wolframite-type magnesium wolframate by r2SCAN+rVV10 (remark: doubtful: it includes the strain energy of another functional's geometry) => formation energy from the elements -2.7 eV per atom; vs observed: formation enthalpy -366.3 kcal/mol (298 K)
Mn2AlPt (P4/mmm) by WC (remark: not the ground state) => electronic density of states near the Fermi level (within about 0.2 eV) 0.971 states/eV per atom, average band velocity magnitude at EF 2.512 10⁵ m/s, DOS spin polarization near EF -32.27 %, highest spin magnetic moment among all atomic sites 3.219 Bohr magnetons
SrMoPO2 (P4/mmm), at 8 GPa by r2SCAN meta-GGA => electronic density of states near the Fermi level (within about 0.2 eV) 0.289 states/eV per atom
Hf2Zr2Se7Te (Pm), ε_[100] = +1.5%, uniaxial by B3PW91 => calculated minimum direct energy gap 0.884 eV
C8H18N2O4 (C2/m), at 4.5 GPa by HSE06+D3(BJ) => calculated energy gap 6.6 eV
NbS2H (R3m) by DFT-LDA (remark: without LO-TO splitting) => maximum zone-center phonon frequency (no LO-TO splitting) 1520 cm⁻¹
BeZnSi2As4 (P1) by DFT (PBEsol) (remark: doubtful) => electron band mass 0.35 m_e
LaNiO3 (R-3c), +1.2% uniaxial strain along [1-100] by HSE06 hybrid DFT => average volume per atom 11 Å^3/atom; vs observed: unstrained LaNiO3 (R-3c): volume 11.30 Å³/atom (diffraction)
NpMn2 (Fd-3m) by MACE-MPA-0 (machine-learned potential) => average volume per atom 16 Å^3/atom
CuRu4Ni3 (P2/m) by DFT (PBEsol) (remark: doubtful: the average over energy may be far from the value at the Fermi level itself, and can even change the other way) => electronic density of states near the Fermi level (within about 0.2 eV) 1.292 states/eV per atom
cubic perovskite lanthanum gallium oxide by HSE06 hybrid DFT => absorption edge at α = 10 μm⁻¹ 5.551 eV, reflectance at 589 nm 12.83 %, refractive index n (λ = 589 nm) 2.116, optical extinction coefficient at a wavelength of 589 nm 0.000, refractive index n (λ = 193 nm) 2.820, optical extinction coefficient at a wavelength of 193 nm 0.798
rock-salt GaN (Fm-3m) by r2SCAN+SOC => calculated energy gap 1.2 eV; vs observed: GaN (phase not stated): band gap 3.5 eV (direct, at low temperature)